| formula | space group | case | method | result | measured |
|---|---|---|---|---|---|
| Bi2 La3 Sb1 | P-3m1, no. 164 | - | DFT-r2SCAN | magnetic moment per atom 0.00 μ_B/atom | - |
| Bi4 Cl1 O8 Ta1 | P4/mmm, no. 123 | - | DFT-r2SCAN | volume per atom 15.1 Å³ per atom | Bi4 Cl1 O8 Ta1 (Pna21): volume = 15.40 Å³/atom (diffraction) |
| Bi3 Na4 Sn5 | R3m, no. 160 | - | DFT-r2SCAN | calculated band gap 0.00 eV | - |
| B1 Ga2 Rh5 | Pbam, no. 55 | - | the learned potential PET-MAD, at its own relaxed structure and not DFT's | relaxed volume (MLIP only) 13.07 Å³ per atom; ΔEf (MLIP-only relaxation) -0.454 eV atom⁻¹; ΔE_hull from MLFF-only structural relaxation 42 meV atom⁻¹ | - |
| Co1 Fe1 Si1 Ti1 | F-43m, no. 216 | - | DFT-r2SCAN | calculated band gap 0.00 eV | - |
| Ge1 Mn1 Na2 S4 | I-4, no. 82 | - | DFT-r2SCAN | magnetic moment per atom 0.00 μ_B/atom | - |
| Rb5CuP2 | R-3m | - | r2SCAN+rVV10 | volume per atom 31.8 Å³ per atom | - |
| ReFeB | Pnma | - | DFT-PBE | volumetric mass density 13.96 g/cm3; formation energy ΔEcp relative to the most competing phases 26 meV atom⁻¹; cohesive energy of the solid 6.59 eV atom⁻¹; electronic density of states at the Fermi level N(EF) 0.65 per eV per atom | - |
| VO2 | Imma | - | DFT-r2SCAN | volume per atom 10.9 Å³ per atom | VO2 (P21/c): volume = 9.84 Å³/atom (diffraction) |
| H13 Ti2 V4 | Amm2, no. 38 | - | DFT-r2SCAN | formation energy per atom -0.31 eV atom⁻¹ | - |
| Cu1 Se1 Te1 Y1 | P3m1, no. 156 | - | DFT-HSE06 | calculated band gap 1.64 eV | - |
| Fe3 Ge1 Sc1 Ti1 | P63mc, no. 186 | - | DFT-r2SCAN | volumetric mass density 6.51 g/cm3; formation energy ΔEcp relative to the most competing phases 55 meV atom⁻¹; electronic density of states at the Fermi level N(EF) 0.62 per eV per atom | - |
| Ni1 Ta1 W2 | P4/nmm, no. 129 | - | DFT-PBE | formation energy per atom -0.16 eV atom⁻¹ | - |
| Br1 Ca2 Fe1 O3 | I4mm, no. 107 | - | r2SCAN+rVV10 | calculated direct gap Eg^dir 2.17 eV | - |
| LiBeBO3 | Cc | - | AFQMC on cohesion (with the RPA's size correction) | AFQMC atomization energy per atom 6.01 eV atom⁻¹; correlation fraction of the cohesive energy (E_coh^corr/E_coh) 27 % | - |
| CaHg4F10 | R-3m | - | r2SCAN+rVV10 | volume per atom 13.9 Å³ per atom | - |
| CdCl2-type nickel chloride | - | - | DFT-r2SCAN | volume per atom 20.8 Å³ per atom | volume = 20.31 Å³/atom (diffraction) |
| K3 S4 Ti1 | Pmm2, no. 25 | start: r²SCAN | G0W0 from r2SCAN | minimum over k of Ec(k) − Ev(k) in r2SCAN-based G0W0 2.27 eV; difference between the direct and fundamental band gaps (G0W0 from r2SCAN) 0.00 eV | - |
| EuIr2GeAs | I4mm | - | DFT-r2SCAN | formation energy per atom -0.73 eV atom⁻¹ | - |
| FeZrF6 | P-1 | - | r2SCAN+U | maximum local magnetic moment 3.48 μB; magnetization 0.00 T | - |
| LaLuS3 | Cmcm | - | DFT-HSE06 | calculated direct gap Eg^dir 2.01 eV | - |
| Li2TiSiO5 | P4/nmm | - | r2SCAN+D4 | magnetic moment per atom 0.00 μ_B/atom | - |
| F8 Sn1 Ti1 | P2/c, no. 13 | - | r2SCAN+rVV10 | calculated direct gap Eg^dir 5.23 eV | - |
| Ta3C2N | P63/mmc | compare: mixture | DFT-PBEsol | GGA-PBEsol atomic volume 10.84 Å³ per atom; formation energy calculated with the PBEsol functional -0.889 eV atom⁻¹ | - |